Calculated properties

Compound  Space group  Case  Theory  Calculated E$_{g}$ (direct) [eV]  experimental value
Sn3C2Ge  P3m1  (11-20) surface, 3.8 Å film  GGA-PBEsol  0.729  -
CdPbSSe  R3m  -  DFT-LDA  0.992  -
MgO$_{2}$Zn  P-6m2  -  GGA-PBE  2.069  MgO2Zn (alloy, P63mc): band gap 4.5 eV (film)
MoTe$_{4}$W  Pmmn  ultrathin sheet, 2-layer  HSE06@PBE  1.466  -
C$_{2}$GaV  P6$_{3}$mc  (11-20) facet, 6.6 Å thick  DFT-LDA  0.536  -
6H-ZnS  P63mc  (10-10) surface, 10.9 Å film  PBE+D4  1.009  bulk ZnS (6H, P63mc): band gap 3.84 eV
vacancy-ordered double perovskite cesium hexabromostannate  Fm-3m  (1 1 1) facet, 6.2 Å thick  GGA-PBEsol  1.795  -
MoSeTe  P-3m1  ultrathin sheet, 2-layer  GGA-PBEsol  1.264  -
HgMgSe$_{2}$  P3m1  -  WC  0.418  -
H$_{6}$LiNaSi  F-43m  (1 1 0) facet, 7.5 Å thick  HSE06@PBE  2.725  -
Cd$_{2}$HgSeTe$_{2}$  P3m1  (11-20) facet, 6.8 Å thick  HSE06 hybrid DFT  1.817  -
Mg5CdO6  C2/m  -  HSE06@PBE  4.617  -
In3Ga3S2Se4  Cm  sheet, 2 layers  r²SCAN+D3(BJ)  1.744  -
(11-20)-oriented Pb3SSeTe surface  P3m1, No. 156  6.5 Å thick  HSE06@PBE  1.229  -
orthorhombic germanium selenide  -  ultrathin sheet, 4-layer  GGA-PBEsol  0.848  GeSe (Pnma): smallest direct gap 1.52 eV (nanostructure, 4 layers, diffuse reflectance)
MgTe$_{3}$  P-42$_{1}$m  (1 0 0) facet, 3.9 Å thick  HSE06 hybrid DFT  1.770  -